Simulation summary

PBEsol predicts that V6Fe7 in R-3m (remark: doubtful) has a volume of 11.5 Å^3/atom.
PBEsol gives NiInSn in F-43m a volume of 19.2 Å^3/atom.
PBEsol gives Rb2LiTiCl6 in P-3m1 a volume of 25.0 Å^3/atom.
HSE06 predicts that Sc2AgAuSn2S8 in Imm2 has a volume of 22.1 Å^3/atom.
r2SCAN predicts that silver antimony sulfide in P4mm has a volume of 22.2 Å^3/atom. Experiment gives AgSbS2 (C2/c) a volume of 23.17 Å³/atom (diffraction).
LDA predicts that BaSrZn6In in P3m1 has a volume of 20.1 Å^3/atom.
PBEsol gives YCoIr4 in Cmmm a volume of 16.1 Å^3/atom.
PBEsol predicts that Pt2AuCu2Pd3 in C2/m has a volume of 14.3 Å^3/atom.